DFT results

compound & space group & system & theory & result & measured \\
\hline
hcp Na & - & - & PBEsol & a-axis length 3.716 Å; c 6.075 Å; mass density 1.051 g/cm^3; average distance from each atom to its closest neighbor 3.716 Å; mean nearest-neighbour (NN) distance of sodium for a coordination number of 12 3.717 Å & a = 3.767, c = 6.154 Å (α, hP2, below 36 K), density 1.009 g/cm³ (hcp, 5 K, X-ray) \\
MnP-type PdGe & Pnma & - & PBEsol & a-axis length 5.708 Å; lattice constant b 3.579 Å; c 6.198 Å & a = 5.8, b = 3.5 Å (powder, X-ray diffraction, on the paper's own axes) \\
hexagonal WVS₄ & #187 & As on the S site (As_{S}) (next to 3 V), 25% As & PBE+D3(BJ) & a-axis length 3.089 Å; c 12.49 Å; average nearest-neighbor distance at the 3-coordinate dopant site 2.650 Å; relative change in mean atomic volume 1.655 % & - \\
OsSe2 & Pa-3 & Bi substituting for Se, 1 in 16 & PBEsol & a-axis length 5.995 Å; average nearest-neighbor distance at the 4-coordinate dopant site 2.624 Å; relative change in mean atomic volume 2.624 % & - \\
tetragonal Bi₂O₂Se & #139 & Sb on the Se site (Sb_{Se}), 1 in 5 & PBEsol & a-axis length 3.886 Å; c 12.35 Å; average nearest-neighbor distance at the 20-coordinate dopant site 3.559 Å; relative change in mean atomic volume 2.338 % & - \\
trigonal Cd₂Hg₄S₃Te₃ & #156 & Ga on the Hg site (Ga_{Hg}) (site 4 of 4), 25% Ga & PBEsol & a-axis length 4.388 Å; c 20.94 Å; average nearest-neighbor distance at the 4-coordinate dopant site 2.523 Å; relative change in mean atomic volume -1.739 % & - \\
Si4GeSn3 & P2 & As substituting for Sn (next to 2 Si and 2 Sn), 16.7% As & PBEsol & a-axis length 5.812 Å; lattice constant b 5.817 Å; c 5.845 Å; average nearest-neighbor distance at the 4-coordinate dopant site 2.598 Å; relative change in mean atomic volume -2.335 % & - \\
monoclinic TaNb₂P₃ & #5 & Mo on the Nb site (Mo_{Nb}) (site 1 of 3), 12.5% Mo & r2SCAN & a-axis length 4.702 Å; lattice constant b 11.38 Å; c 7.431 Å; average nearest-neighbor distance at the 6-coordinate dopant site 2.506 Å; relative change in mean atomic volume -0.907 % & - \\
trigonal Ag₂MnSiO₄ & #164 & Pb on the Ag site (Pb_{Ag}), under +3% of biaxial strain in the (0001) plane (on the ordered crystal's own axes), 12.5% Pb & PBEsol & a-axis length 2.845 Å; c 15.68 Å; average nearest-neighbor distance at the 8-coordinate dopant site 2.857 Å; relative change in mean atomic volume -0.979 % & - \\
trigonal CdZnSSe & #156 & - & PBE & a-axis length 4.089 Å; c 6.829 Å & - \\
tetragonal Sc₃InN₄ & #123 & - & PBE & a-axis length 3.225 Å; c 9.183 Å & - \\
In3Ga4P5As2 & Cm & - & PBE & a-axis length 17.80 Å; lattice constant b 4.069 Å; c 9.978 Å; angle β between the conventional lattice vectors a and c 112.2 degrees & - \\
tetragonal HfZrGe₂S₈ & #89 & N on the S site (N_{S}), 12.5% N & PBEsol & a-axis length 6.216 Å; c 5.472 Å; mean separation between the doped site and its nearest neighbour (NN) 1.859 Å; relative change in mean atomic volume -6.182 % & - \\
rhombohedral Sb₂S₃ & #166 & - & PBE+D3(BJ) & a-axis length 3.879 Å; c 27.20 Å & - \\
cubic elpasolite Rb₂KCrF₆ & - & In on the Cr site (In_{Cr}), 1 in 4 & PBE & a-axis length 9.062 Å; average nearest-neighbor distance at the 6-coordinate dopant site 2.087 Å; relative change in mean atomic volume 3.166 % & - \\
cubic Na₃SbO₃ & #217 & P on the O site (P_{O}), 1 in 12 & PBEsol & a-axis length 9.655 Å; mean separation between the doped site and its nearest neighbour (NN) 2.435 Å; relative change in mean atomic volume 4.535 % & - \\
Na2CdSnSe4 & C2/m & - & PBEsol & a-axis length 14.05 Å; lattice constant b 3.976 Å; c 6.923 Å; mass density 5.168 g/cm^3; average distance from each atom to its closest neighbor 2.779 Å; angle β between the conventional lattice vectors a and c 99.94 degrees & - \\
rhombohedral Hf₃Ge₃N₈ & #146 & - & PBEsol & a-axis length 9.975 Å; c 6.423 Å & - \\
monoclinic InGaSSe & #8 & - & PBE+D3(BJ) & a-axis length 16.18 Å; lattice constant b 3.803 Å; c 6.617 Å; mass density 4.867 g/cm^3; average distance from each atom to its closest neighbor 2.455 Å; angle β between the conventional lattice vectors a and c 97.88 degrees & - \\
hexagonal IrAl₃ & #194 & Zn on the Al site (Zn_{Al}) (3-fold site), 16.7% Zn & PBE & a-axis length 4.298 Å; c 7.800 Å; average nearest-neighbor distance at the 3-coordinate dopant site 2.481 Å; relative change in mean atomic volume 0.001 % & - \\
tetragonal RbKCl₂ & #123 & Ba on the K site (Ba_{K}), 1 in 8 & LDA & a-axis length 4.427 Å; c 6.260 Å; average nearest-neighbor distance at the 6-coordinate dopant site 3.094 Å; relative change in mean atomic volume 0.505 % & - \\
tetragonal BaZrO₃ & #140 & La on the Zr site (La_{Zr}), 1 in 6 & PBE & a-axis length 6.024 Å; c 8.655 Å; average nearest-neighbor distance at the 6-coordinate dopant site 2.351 Å; relative change in mean atomic volume 4.079 % & - \\
rhombohedral CdHgS₂ & #160 & - & r2SCAN & a-axis length 4.178 Å; c 20.40 Å & - \\
HfTaPtSe₆ & - & As on the Se site (As_{Se}) (next to 1 Hf and 2 Ta) in a sheet, 1 in 18 & LDA & a-axis length 3.594 Å; lattice constant b 18.09 Å; vertical distance between the top and bottom atoms 3.450 Å; average nearest-neighbor distance at the 3-coordinate dopant site 2.614 Å; areal strain based on area per atom -0.486 % & - \\
rhombohedral Ga₃P₃H₂ & #160 & Ge on the P site (Ge_{P}) (site 3 of 3), 1 in 12 & PBE+D3(BJ) & a-axis length 3.863 Å; c 32.58 Å; mean separation between the doped site and its nearest neighbour (NN) 1.542 Å; relative change in mean atomic volume 1.643 % & - \\
tetragonal LaRuSi & #129 & Ge on the Si site (Ge_{Si}), 1 in 8 & PBE & a-axis length 4.265 Å; c 7.165 Å; average nearest-neighbor distance at the 4-coordinate dopant site 2.533 Å; relative change in mean atomic volume 0.451 % & - \\
rhombohedral PbFe₂SnO₆ & #146 & Bi on the Pb site (Bi_{Pb}), 1 in 4 & PBEsol & a-axis length 5.394 Å; c 14.07 Å; average nearest-neighbor distance at the 6-coordinate dopant site 2.379 Å; relative change in mean atomic volume 0.076 % & - \\
ThPt2Si2 & Immm & Fe substituting for Pt, under -1.2% of biaxial strain in the (100) plane, 25% Fe & PBEsol & a-axis length 4.165 Å; lattice constant b 4.170 Å; c 9.787 Å; average nearest-neighbor distance at the 4-coordinate dopant site 2.351 Å; relative change in mean atomic volume -2.255 % & - \\
triclinic Ge₃Si & #1 & Al on the Ge site (Al_{Ge}) (site 1 of 9), 1 in 27 & PBEsol & a-axis length 3.973 Å; lattice constant b 7.961 Å; c 8.888 Å; average nearest-neighbor distance at the 4-coordinate dopant site 2.449 Å; relative change in mean atomic volume 0.335 % & - \\
orthorhombic Ta₂AsP & #44 & Sn on the Ta site (Sn_{Ta}) (next to 2 As and 4 P), 1 in 18 & PBE & a-axis length 3.390 Å; lattice constant b 3.448 Å; c 11.63 Å; average nearest-neighbor distance at the 6-coordinate dopant site 2.719 Å; relative change in mean atomic volume 1.593 % & - \\
MgSc2Se4 & I41/amd & Cu substituting for Mg, 1 in 4 & PBEsol & a-axis length 7.759 Å; c 11.10 Å; average nearest-neighbor distance at the 4-coordinate dopant site 2.415 Å; relative change in mean atomic volume -2.235 % & - \\
InGaPAs & Cm & - & PBE & a-axis length 15.32 Å; lattice constant b 4.107 Å; c 7.171 Å & - \\